When MgPb$_2$SSe$_2$ (Cmc2$_1$, #36) is calculated with GGA-PBEsol, the electron band mass is 0.18 m_e.

We ran HSE06+BSE on ordered Sc$_{0.2}$Al$_{0.8}$N (Immm, #71) and found that its binding energy of the first direct exciton is 0.309 eV, its energy of the lowest optically active exciton is 3.108 eV, its R at 589 nm is 17.06 % and its real part of the complex refractive index at 589 nm is 2.407. In the lab, Sc0.2Al0.8N (wurtzite, P63mc) shows a refractive index of 2.124 (film, at 1550 nm, in the basal plane, prism coupling).

When barium hexafluoronickelate(IV) (R$\bar{3}$m, #166) (+3% isotropic strain within the (0001) plane) is calculated with SevenNet-l3i5 (machine-learned potential), the mean atomic volume is 14.7 Å³ per atom.

We ran PET-MAD-S 1.6+D3(BJ) (machine-learned potential) on BAl$_6$P$_2$As$_5$ (Imm2, #44) (+1% isotropic strain within the (001) plane) and found that its strain energy is 1.636 meV/atom and its mean biaxial stress (tension positive) is 1.250 GPa.

When Y3CoInS7 (P63) is calculated with SevenNet-0 (machine-learned potential), the mean atomic volume is 21.2 Å³ per atom.

We ran GGA-PBEsol on LiAg$_2$VS$_3$Se (Cm, #8) (remark: doubtful) and found that its electron band mass is 2.45 m_e.

When YC12 (Fm-3m) is calculated with PET-MAD-S 1.6 (machine-learned potential), the formation enthalpy is 1.85 eV/atom.

When Au2CuP (P4/mmm) is calculated with MS0, the N(E) within ~0.2 eV of E$_F$ is 0.379 states/eV per atom.

We ran GGA-PBEsol on Y$_2$Cu$_2$S$_5$ (P4$_2$/m, #84) (remark: without LO-TO splitting) and found that its highest optical phonon frequency at Γ is 330 cm-1.

We ran HSE on ordered ZrPtSn$_{0.25}$Ge$_{0.25}$Si$_{0.5}$ (Pm, #6) (uniaxially strained by -2.4% along [001]) and found that its longest Ge–neighbour distance in the first coordination sphere is 2.673 Å and its ⟨ε$_⊥$⟩ is 0.736 %.

When Y5LiIn4 (P4/mmm) (at 3 GPa) is calculated with CHGNet 0.3.0 (machine-learned potential) (remark: doubtful: it relaxed to a cell whose proportions differ from the given one's by over 8%), the mean atomic volume is 25.1 Å³ per atom.

We ran rev-vdW-DF2 on NaTaI6 (#12) and found that its mean atomic volume is 38.5 Å³ per atom.

We ran GGA-PBEsol on Au4CuIn5 (P3m1) and found that its formation enthalpy is -0.05 eV/atom.

We ran SevenNet-0+D3(BJ) (machine-learned potential) on Cs$_2$BaZn$_2$S$_4$ (C2/m, #12) (with the lattice vectors of Cs$_2$BaZn$_2$Se$_4$) and found that its VRH shear modulus G is 9.81 GPa, its Hill-averaged Young's modulus is 24.56 GPa, its Poisson's ratio (Voigt–Reuss–Hill average) is 0.252, its aggregate compressional wave velocity V$_P$ is 2.799 km/s, its polycrystalline transverse sound velocity is 1.612 km/s and its θ$_D$^el is 167.2 K.

We ran DFT-LDA on TaCr7 (I4/mmm) (at 6 GPa) and found that its N(E) within ~0.2 eV of E$_F$ is 0.629 states/eV per atom.

When Mg$_3$Cd$_2$ZnTe$_6$ (P3m1, #156) is calculated with AM05, the computed band gap is 1.09 eV.